We ran rev-vdW-DF2 on a neutral Al-on-Ga antisite in Ga3AlN4 (P-43m) (32-atom cell, from the pure elements) (remark: doubtful: it includes the strain energy of another functional's geometry) and found that its E_form is -2.0 eV. We ran PBEsol on the (001) surface of PdSe2 (Pa-3) (9.4 Å film) and found that its surface formation energy is 0.4 J m⁻². We ran WC on the Ga(Cd) defect in cadmium sulfide (No. 139) (biaxial ε∥ = +3% on (001), doping level 1/16) (remark: doubtful: it includes the strain energy of another functional's geometry) and found that its ΔE_sub is 0.0 eV. We ran SCAN on a 2D sheet of MoSSe (No. 156) (1L nanosheet) (remark: doubtful) and found that its VBM depth below vacuum is 5.4 eV. When the Au(Zn) defect (site 1 of 2) in CdZn2In2O6 (No. 160) (substitution level 1/8) is calculated with PBE, the lattice parameter a is 3.518 Å, the lattice parameter c is 43.56 Å, the avg. dopant–NN distance (4 neighbors) is 2.230 Å and the relative variation of the volume per atom is 1.204 %. We ran optB88-vdW on a 2D sheet of BiSbSeTe2 (No. 10) (number of layers: 2) and found that its reciprocal of the direction-averaged inverse hole effective mass is 0.334 m_0. When Mg2CdZnO4 (No. 156) is calculated with PBE, the softest optical mode frequency at q = 0 (negative if unstable) is 53.25 1/cm. We ran PBEsol on ordered GeSe0.5Te0.5 (No. 8) and found that its shear modulus (VRH average) is 34.13 GPa, its VRH-averaged elastic modulus E is 82.28 GPa and its VRH Poisson's ratio is 0.205. When the (1 0 0) surface of zinc metastannate (No. 12) (d_slab = 12.6 Å) is calculated with PBE, the calculated minimum direct energy gap is 0.670 eV. When bulk ZnSnO3 (R-3) is measured, the band gap is 3.7 eV (powder, optical absorption). We ran revPBE on ZrTi3S4O4 (Cm) and found that its electron effective mass m* is 1.53 m_0. When the (0001) surface of alpha-quartz SiO2 (P3221) (5.5 Å film) is calculated with LDA (remark: doubtful: it includes the strain energy of another functional's geometry), the surface formation energy is 2.5 J m⁻². In the lab, SiO2 (quartz, P3121) shows a mean surface energy of 0.78 J/m² (powder). When CoFe2 (No. 65) is calculated with LDA (remark: doubtful), the electronic density of states near the Fermi level (within about 0.2 eV) is 0.568 states/eV per atom. We ran PBE on the V(O)^0 defect (4-fold site) in polar orthorhombic zirconia (24-atom host supercell) and found that its calculated widest DOS gap near the Fermi level EF is 2.288 eV and its calculated HOMO-LUMO energy gap ΔEHL is 1.112 eV. Experiment gives undoped ZrO2 (phase not stated) a band gap of 5.8 eV. When the Si(As) defect (site 2 of 3) in W2As3 (No. 12) (doped with 8.33% silicon) is calculated with PBE, the electronic density of states near the Fermi level (within about 0.4 eV) is 0.412 states/eV per atom. We ran PET-MAD-S 1.6 (machine-learned potential) on the S(Se) defect in B1 lead selenide (substitution level 1/16) and found that its ΔE_sub is 0.0 eV. We ran PBEsol on β-ditantalum nitride and found that its electronic density of states near the Fermi level (within about 0.4 eV) is 0.361 states/eV per atom.